14H-SiC in P3m1, +1% biaxial strain in the (10-10) plane
functional: r2SCAN
lattice constant c: 35.59 Å
density: 3.170 g/cm³
mean distance to the nearest neighbour: 1.888 Å
shortest distance from C to its first shell of neighbours: 1.887 Å
longest distance from C to its first shell of neighbours: 1.910 Å
strain normal to the (10-10) plane: -0.295 %
measured: unstrained SiC (P3m1): a = 3.08, c = 35.277 Å (diffraction); unstrained SiC (hexagonal, P63mc): density = 3.2 g/cm³ (300 K)

rhombohedral ruthenium cobalt nickel silicide RuCo2NiSi4 in #166, ε_[11-20] = -3.6%, uniaxial
functional: PBE
lattice constant c: 20.01 Å
density: 7.133 g/cm³
mean distance to the nearest neighbour: 2.388 Å
shortest distance from Si to its first shell of neighbours: 2.357 Å
longest distance from Si to its first shell of neighbours: 3.017 Å
mean transverse strain: 1.483 %

hcp Ag in P63/mmc, +0.75% biaxial strain in the (11-20) plane
functional: r2SCAN
remark: doubtful: the k-mesh, or the interpolation on it, may be too coarse
lattice constant c: 4.772 Å
mean distance to the nearest neighbour: 2.891 Å
shortest distance from Ag to its first shell of neighbours: 2.891 Å
longest distance from Ag to its first shell of neighbours: 2.922 Å
measured: unstrained Ag (2H, P63/mmc): c = 4.8 Å

MoWO6 in P4mm, +3% uniaxial strain along [100]
functional: PBEsol
lattice constant c: 3.959 Å
density: 5.562 g/cm³
mean distance to the nearest neighbour: 1.813 Å
longest distance from O to its first shell of neighbours: 1.906 Å
mean transverse strain: -1.081 %

tetragonal hafnium zirconium oxide Hf3ZrO8 in #115, biaxial ε_∥ = -1%, (100) plane
functional: r2SCAN
lattice constant c: 10.27 Å
density: 9.588 g/cm³
mean distance to the nearest neighbour: 2.057 Å
shortest distance from O to its first shell of neighbours: 2.048 Å
longest distance from O to its first shell of neighbours: 2.078 Å
strain normal to the (100) plane: 0.793 %

CaMoS2Cl in I-4m2, +3% uniaxial strain along [100]
functional: LDA
lattice constant c: 15.47 Å
density: 3.396 g/cm³
mean distance to the nearest neighbour: 2.439 Å
shortest distance from S to its first shell of neighbours: 2.257 Å
longest distance from S to its first shell of neighbours: 2.274 Å
mean transverse strain: -0.868 %

Ti3W3Al2C4 in P-3m1, -2.25% biaxial strain in the (10-10) plane
functional: PBE
lattice constant c: 18.32 Å
density: 9.185 g/cm³
mean distance to the nearest neighbour: 2.205 Å
shortest distance from Al to its first shell of neighbours: 2.742 Å
longest distance from Al to its first shell of neighbours: 3.043 Å
strain normal to the (10-10) plane: 1.437 %

rhombohedral MgB2TiO6 in #148, biaxial ε_∥ = -1.6%, (11-20) plane
functional: PBE
lattice constant c: 14.53 Å
density: 3.441 g/cm³
mean distance to the nearest neighbour: 1.514 Å
shortest distance from O to its first shell of neighbours: 1.383 Å
longest distance from O to its first shell of neighbours: 1.386 Å
strain normal to the (11-20) plane: 0.813 %